Computed values

When orthorhombic Cd1 K2 O2 (Pbcn, No. 60) is calculated with hybrid DFT (HSE06), the computed least direct gap is 2.85 eV and the computed band gap with spin-orbit coupling is 2.79 eV.
We ran DFT (r2SCAN) on the (2-1-14) surface of Ba21OSe6S8F12 (P-31m) (remark: on (2−1−14), next to Ba and O) and found that its energy of H2's fragments side by side in r2SCAN is -0.57 eV.
When tetragonal Al1 Ga2 Mn5 (I4/mmm, No. 139) is calculated with DFT (r2SCAN), the energy of formation is -0.20 eV/atom.
Experimentally, TiO2 (rutile, P42/mnm) has a density of 4.2 g/cm³ (specific gravity) and a cohesive energy of 6.6 eV per atom. When monoclinic titanium dioxide (C2/m, No. 12) is calculated with DFT (r2SCAN), the density is 3.44 g/cm³, the energy above competing phases is 80 meV/atom and the cohesive energy is 6.70 eV/atom.
When rhombohedral F6 Nb1 Pb1 (R-3m, No. 166) is calculated with DFT (r2SCAN) (remark: the magnetic order is undecided), the largest atomic moment is 0.49 μB, the magnetisation is 0.07 T and the lead of parallel spins over the best other order is 0.0 meV per magnetic atom.
When α-silver gallium oxide (R-3m, No. 166) is calculated with DFT (r2SCAN), the energy of formation is -1.42 eV/atom.
We ran DFT (r2SCAN) on Ru2MnIn (Fm-3m) and found that its energy of formation is -0.04 eV/atom.
We ran r²SCAN+rVV10 on the (11-20) surface of Zr2Be17 (R-3m) and found that its surface energy is 2.83 J/m2.
We ran the study of a defect in HSE06 (with r²SCAN+rVV10's lattice and size correction) on a Br-on-O substitution in trigonal F2 Mg5 O4 (P-3m1, No. 164) and found that its Br's donor level below the conduction-band bottom, by HSE06 is 1.25 eV, its defect's acceptor level by HSE06, above the valence-band top is 6.07 eV and its defect's deepest level by HSE06, from the nearer band edge is 1.25 eV.
We ran DFT (r2SCAN) on a (01-18) slab of rhombohedral C2 Hf1 Ti2 (R-3m, No. 166) and found that its work function is 3.51 eV.
We ran DFT (r2SCAN) on a (100) slab of tetragonal Be1 Ca1 Cd1 F4 O4 S1 (I-4m2, No. 119) and found that its surface energy is 0.40 J/m2.
We ran DFT (r2SCAN) on a neutral O vacancy in SrCa3Hf4O12 (Pm) and found that its change of the net moment by a vacancy is 0.00 μB.
When tetragonal Au2 Co3 Ta4 (I4/mcm, No. 140) is calculated with DFT (r2SCAN), the volume is 15.3 Å³/atom.
We ran DFT (r2SCAN) on orthorhombic Ge3 Mo2 Si3 Tc1 (P212121, No. 19) and found that its volume is 14.7 Å³/atom.
When a (113) slab of monoclinic Al1 As2 Ca3 Li1 Se2 (P2/m, No. 10) is calculated with r²SCAN+rVV10, the surface energy is 0.73 J/m2.
We ran DFT (r2SCAN) on trigonal Ni8 O7 (P-3m1, No. 164) and found that its volume is 9.3 Å³/atom.
We ran DFT (r2SCAN) on Hf25Pd3Ge12 (P-31m) and found that its energy of formation is -0.67 eV/atom.
We ran a hybrid's calculation of manganese's light (HSE06 ΔSCF on r²SCAN+U's structure, scaled to measurement) on Mg3Hg(SO4)4 (P-4m2) and found that its energy of Mn²⁺'s emission is 2.61 eV.
When rhombohedral Cr5 O12 (R-3, No. 148) is calculated with r²SCAN+U, the shear modulus is 28 GPa and the Young's modulus is 63 GPa.
When orthorhombic germanium selenide (Pnma, No. 62) is calculated with DFT (LDA), the shear modulus is 20 GPa and the Young's modulus is 50 GPa.
We ran DFT (r2SCAN) on monoclinic Cu1 Ni35 Pd6 Ta14 (Pm, No. 6) and found that its net moment is 0.00 μB/atom.
When orthorhombic O12 Ru2 Sr7 (P21212, No. 18) is calculated with hybrid DFT (HSE06), the computed least direct gap is 2.50 eV.
When cubic Mg2 Se8 Sn3 (P4332, No. 212) is calculated with r²SCAN+rVV10, the net moment is 0.00 μB/atom.
When triclinic As1 Ca15 Hf15 La1 O48 (P1, No. 1) is calculated with derived from HSE06, and from the study of self-trapping (r²SCAN, with the carrier's self-interaction removed), with any spin-orbit correction, the computed band gap, with any spin-orbit shift, less the depth of the self-trapped hole's level is 1.92 eV.